Simulation summary

PET-MAD-S 1.6+D3(BJ) (machine-learned potential) gives ZrSnS3Se (P3m1) (+0.75% biaxial strain in the (0001) plane) a mean atomic volume of 24.0 A^3/atom. GGA-PBEsol predicts that MnCoNi6 (P4/mmm) (-2% uniaxial strain along [001]) has a mean atomic volume of 10.6 A^3/atom. MACE-MPA-0 (machine-learned potential) predicts that In6Sb5N (P31m) has a mean atomic volume of 31.4 A^3/atom. GGA-PBEsol predicts that IrCuF8 (Imm2) (-2.25% uniaxial strain along [100]) has a mean atomic volume of 13.2 A^3/atom. GGA-PBEsol predicts that zinc tin nitride (Pmc21) has a mean atomic volume of 13.3 A^3/atom. GGA-PBE predicts that GaAlO3 (R3c) has a mean atomic volume of 9.4 A^3/atom. Experiment gives unstrained AuAl2 (Fm-3m) a volume of 18.00 Å³/atom (diffraction). GGA-PBE predicts that purple plague (AuAl2) (Fm-3m) (+0.8% uniaxial strain along [001]) has a mean atomic volume of 18.5 A^3/atom. vdW-DF predicts that Ba8Sb4OH2 (I4/mmm) has a mean atomic volume of 36.2 A^3/atom. GGA-PBEsol gives ZrTiCu2 (P4mm) (+1% biaxial strain in the (001) plane) a mean atomic volume of 15.5 A^3/atom. PET-OMat-S (machine-learned potential) predicts that NiAuIn2 (P2/m) (-0.75% biaxial strain in the (100) plane) has a mean atomic volume of 20.2 A^3/atom. GGA-PBEsol predicts that Hf2Ta2NbC5 (R-3m) (-2% biaxial strain in the (0001) plane) has a mean atomic volume of 11.1 A^3/atom. PET-MAD-S 1.6 (machine-learned potential) gives Ga3AlP4 (Cm) a mean atomic volume of 20.3 A^3/atom. GGA-PBEsol predicts that GeTi3O8 (P312) has a mean atomic volume of 23.1 A^3/atom. In experiments on unstrained AuCd (Pm-3m), the volume is 18.30 Å³/atom (diffraction). r²SCAN gives β-AuCd (+0.5% biaxial strain in the (110) plane) a mean atomic volume of 19.0 A^3/atom. In the lab, HgS (P3221) shows a volume of 23.55 Å³/atom (diffraction). PBE+D3(BJ) predicts that α-mercury sulfide has a mean atomic volume of 23.7 A^3/atom. GGA-PBEsol gives HfZr2TiSi4 (Pm) (+1.6% biaxial strain in the (100) plane) a mean atomic volume of 16.9 A^3/atom.